Simulation summary

Within DFT-PBEsol, MnFeCoNi [Pmm2] (+1.6% biaxial strain in the (001) plane) is found to have a near-Fermi-level density of states (DOS, window half-width ≈ 0.2 eV) of 1.251 states/eV per atom, an average band velocity magnitude at EF of 2.224 10⁵ m/s, an electron spin polarization in an energy window around EF of 31.64 %, a maximum local spin moment of 2.175 Bohr magnetons and a mean in-plane normal stress in the tension-positive convention of 8.383 GPa.

VPtSi [F-43m] was studied in DFT-PBEsol, where its near-Fermi-level density of states (DOS, window half-width ≈ 0.2 eV) equals 0.797 states/eV per atom, its average band velocity magnitude at EF equals 1.729 10⁵ m/s, its electron spin polarization in an energy window around EF equals 94.57 %, its Hill shear modulus equals 51.29 GPa, its Young's modulus (Voigt–Reuss–Hill average) equals 141.1 GPa and its C11 equals 228.5 GPa.

Ac3In [P63/mmc] was studied in DFT-PBEsol, where its near-Fermi-level density of states (DOS, window half-width ≈ 0.2 eV) equals 1.325 states/eV per atom.

the tantalum nitride TaN [P63/mmc] was studied in DFT-PBE, where its near-Fermi-level density of states (DOS, window half-width ≈ 0.2 eV) equals 0.251 states/eV per atom.

Within DFT-PBEsol, HgSiBi2 [P3m1] is found to have a near-Fermi-level density of states (DOS, window half-width ≈ 0.2 eV) of 0.514 states/eV per atom and an average band velocity magnitude at EF of 4.563 10⁵ m/s.

Within DFT-PBEsol, the platinum cobalt silicide PtCoSi4 [R-3m] is found to have a near-Fermi-level density of states (DOS, window half-width ≈ 0.2 eV) of 0.196 states/eV per atom.

In experiments on unstrained La2CoO4 (Cmce), the ordered moment is 2.9 μB (for Co). Within DFT-PBEsol, the lanthanum cobalt oxide La2CoO4 [I4/mmm] ((001) biaxial strain, ε = -2.4%) is found to have a near-Fermi-level density of states (DOS, window half-width ≈ 0.2 eV) of 0.351 states/eV per atom, an electron spin polarization in an energy window around EF of -70.52 %, a maximum local spin moment of 1.206 Bohr magnetons, a strain energy of 13.80 meV/atom and a mean in-plane normal stress in the tension-positive convention of -7.855 GPa.

In the lab, Co0.75Mn0.25 (alloy, Fm-3m) shows an ordered moment of 0.6 μB (for Co, average moment). Within DFT-PBEsol, MnCo3 intermetallic [P-6m2] (remark: doubtful) is found to have a near-Fermi-level density of states (DOS, window half-width ≈ 0.2 eV) of 1.393 states/eV per atom, an average band velocity magnitude at EF of 2.656 10⁵ m/s, an electron spin polarization in an energy window around EF of 7.19 % and a maximum local spin moment of 1.404 Bohr magnetons.

Within DFT-PBEsol, Fe2CoNi intermetallic [I-4m2] (-1.2% [110] uniaxial strain) is found to have a near-Fermi-level density of states (DOS, window half-width ≈ 0.2 eV) of 0.880 states/eV per atom, an average band velocity magnitude at EF of 2.887 10⁵ m/s, an electron spin polarization in an energy window around EF of -43.30 %, a maximum local spin moment of 2.516 Bohr magnetons, a strain energy of 1.462 meV/atom and a tension-positive uniaxial stress of -3.449 GPa.

FeCo7 intermetallic [P4/mmm] (-1% [100] uniaxial strain) was studied in DFT-PBE, where its near-Fermi-level density of states (DOS, window half-width ≈ 0.2 eV) equals 1.073 states/eV per atom, its electron spin polarization in an energy window around EF equals -64.69 % and its maximum local spin moment equals 2.569 Bohr magnetons.

Within DFT-PBEsol, the lanthanum chromium germanide LaCrGe2 [Cmcm] (+1.12% [100]/[001] shear strain) is found to have a near-Fermi-level density of states (DOS, window half-width ≈ 0.2 eV) of 0.633 states/eV per atom, an electron spin polarization in an energy window around EF of -13.77 %, a maximum local spin moment of 2.723 Bohr magnetons, a strain energy of 0.151 meV/atom and a shearing stress of 0.210 GPa.

Rh2NiCu2Al5 intermetallic [C2/m] (+1.6% [010] uniaxial strain) was studied in DFT-PBE, where its near-Fermi-level density of states (DOS, window half-width ≈ 0.2 eV) equals 0.315 states/eV per atom.